Computed values

Rb2C2O4 (Pbam) | DFT-r2SCAN | V/N 16.1 Å³ per atom [measured: volume 16.09 Å³/atom (diffraction)]
TaRhTe2 (P3m1, #156) | r2SCAN+rVV10 | density 8.68 g/cm³ | ΔE vs. competing phases 22 meV per atom | energy of cohesion 5.27 eV per atom
Bi2HgS4 (C2/m, #12) | r2SCAN+rVV10 | interlayer slip barrier per unit area 3.94 meV/Å^2 | sliding barrier ΔE_slide (larger value if there are two inequivalent gaps) 3.94 meV/Å^2
CoSn17Se35F (Cm, #8) | DFT (LDA) | V/N 24.0 Å³ per atom
InAs, doped with 10^16.1 cm⁻³ Zn, grown at 750 °C with anion share 0.75 and 10^−1 bar of hydrogen, annealed at 400 °C | VASP (PBEsol) | decimal logarithm of the hole number density per cubic centimetre 18.21 | acceptor depth 0.0153 eV | log10 concentration at the solubility limit (at./cm³) 20.70 | dopant supersaturation -1.32 eV
PbZr3Si4O16 (P-4m2, #115) | r2SCAN+rVV10 | formation energy -3.10 eV per atom
LaLuAs (I4/mmm, #139) | r2SCAN+rVV10 (remark: the magnetic order is undecided) | net magnetic moment μ 0.00 μ_B/atom
YThAu2 (Amm2, #38) | DFT-r2SCAN | V/N 25.2 Å³ per atom
ScGaN2 (Pmc21, #26) | DFT-HSE06 | calculated minimum direct band gap 3.75 eV | density 4.64 g/cm³ | ΔE vs. competing phases 197 meV per atom
InP containing 8×10¹⁶ cadmium atoms/cm³ at a strain of +0.1% | VASP (PBEsol) (remark: the next with an even envelope) | level spacing ΔE (ground to next level) 3.80 meV
cubic YOF (F-43m, #216) | DFT-r2SCAN | formation energy -4.16 eV per atom [measured: YOF (R-3m): formation enthalpy -1235 kJ/mol (powder, 298 K, oxide melt drop solution calorimetry)]
0.5 µm of In4AsP3, doped to 1e15 cm⁻³ | PBE phonon scattering with HSE06-matched bands in an energy-diffusion equation | electron drift velocity at breakdown 0.504 10⁷ cm/s
Na2SnSe2 (Pnma, #62) | DFT-r2SCAN | density 3.87 g/cm³ | ΔE vs. competing phases 41 meV per atom | energy of cohesion 3.04 eV per atom
Nb2Al2Si2H (P1, #1) | DFT-r2SCAN | density 5.17 g/cm³ | energy of cohesion 4.84 eV per atom | electronic density of states at the Fermi level N(EF) 0.256 per eV per atom
hexagonal K2GeF6 (P63mc, #186) | an estimate of Eu²⁺'s light (r2SCAN+U ΔSCF and a learned potential's force constants, scaled to measurement) | Eu²⁺ 5d-4f PL energy (est.) 3.47 eV
full-Heusler LuPd2Sn (331) | DFT-r2SCAN | specific surface energy 1.31 J m⁻²
CaRu3C (Pm-3m, #221) | DFT-r2SCAN | V/N 14.1 Å³ per atom
BaTh3CN3 (Pm-3m, #221) | DFT-PBE | net magnetic moment μ 0.00 μ_B/atom
YPtSb (Pnma, #62) | DFT-r2SCAN | V/N 21.9 Å³ per atom [measured: YPtSb (F-43m): volume 23.05 Å³/atom (diffraction)]
GaN: GaN with 2 Mg added, and 2 Ga and 1 N removed, in charge state −1, structure dc93dd | Our DFT code (PBEsol) | energy relative to the starting structure -0.54 eV
Ba2IrPtGa2 (10-13) (P-6m2, #187) | r2SCAN+rVV10 | specific surface energy 0.89 J m⁻²
TiFeRuSi (110) (F-43m, #216), non-spin-polarized | DFT-r2SCAN | specific surface energy 2.78 J m⁻²
SrPt3 (R-3m, #166) | DFT-r2SCAN | formation energy -0.78 eV per atom
Tl2BiCu3Se4 (P21/m, #11) | the learned potential PET-MAD, at its own relaxed structure and not DFT's | MLIP-relaxed volume 23.83 Å³ per atom | MLIP formation energy (MLIP-relaxed structures) -0.335 eV per atom | formation energy with respect to competing phases, with relaxations and energies from the same ML interatomic potential 33 meV per atom
Ba(OH)2 (C2, #5), compare: structure | PBE against the same structure | PBE energy above the lower-lying structure in the trial's report 14 meV per atom
TmVO4 (I41/a, #88) | DFT-r2SCAN | formation energy -3.31 eV per atom
Si: silicon with 2 O and 1 H added, in charge state −1, structure 87ca70 | Our DFT code (PBEsol) | energy relative to the starting structure -0.40 eV
Cu6Hg2Zn3S9 (I-4m2, #119) | DFT-r2SCAN | net magnetic moment μ 0.00 μ_B/atom
BaNbF6 (P-1, #2) | DFT-r2SCAN | formation energy -3.67 eV per atom
BaRh2B2 (Fddd, #70) | DFT-PBEsol | net magnetic moment μ 0.00 μ_B/atom
BaInGeH (0001) (R-3m, #166) | r2SCAN+rVV10 | specific surface energy 0.41 J m⁻²
VAlB (Cmcm, #63) | DFT-r2SCAN (remark: the magnetic order is undecided) | net magnetic moment μ 0.08 μ_B/atom